Computed values

In2Ga2SSe3 in P3m1, #156, +2% (0001) biaxial strain
functional: PBE+D3(BJ)
remark: doubtful: the gap is so narrow that the bands may be inverted
hole conductivity effective mass (directional harmonic mean): 0.271 m₀

AlBN2 in P-6m2, at 4 GPa
functional: PBE+D3(BJ)
relative volume change: -10.13 %

TiCrN2 in P-6m2, #187, at 4 GPa
functional: r2SCAN meta-GGA
total magnetic moment per atom: 0.52 μB per atom

1T-NiTe2 in P-3m1, #164, +1% (0001) biaxial strain
functional: PBE+D3(BJ)
lowest optical phonon frequency at Γ (imaginary shown as negative): 78.97 cm^-1

GeSi3 in Pmn2_1, #31, +0.75% (001) biaxial strain
functional: DFT-LDA
lowest optical phonon frequency at Γ (imaginary shown as negative): 100.3 cm^-1

La2ScTa in Pmm2, #25
functional: DFT-LDA
remark: doubtful
mean magnitude of the group velocity on the Fermi surface: 2.462 10⁵ m/s

NbMo3 in Cmmm, #65
functional: GGA-PBE
mean atomic volume: 16.3 Å3/atom

V2GeO in Cmmm, at 16 GPa
functional: GGA-PBEsol
mean atomic volume: 11.1 Å3/atom

Pb2TaSnO6 in P4/mmm
functional: r2SCAN meta-GGA
electronic density of states near the Fermi level (within about 0.2 eV): 0.363 states/eV per atom

Hf5CuSn3 in P6_3/mcm, #193, at 4 GPa
functional: r2SCAN meta-GGA
mean atomic volume: 19.8 Å3/atom

cubic CsPbBr3 in Pm-3m, #221, [111] axis strained by +1.6%, remaining dimensions unchanged
functional: PW91
hole conductivity effective mass (directional harmonic mean): 0.181 m₀
total energy per atom referenced to zero strain: 0.792 meV per atom
tension-positive uniaxial stress: 0.378 GPa
observed: unstrained CsPbBr3 (Pnma): hole mass = 0.24 m_e (single crystal, angle-resolved photoelectron spectroscopy)

AlBNAs in P-6m2, -0.5% biaxial strain in the (0001) plane
functional: PBE+D3
total energy per atom referenced to zero strain: 1.260 meV per atom
avg. in-plane stress (+ = tension): -2.602 GPa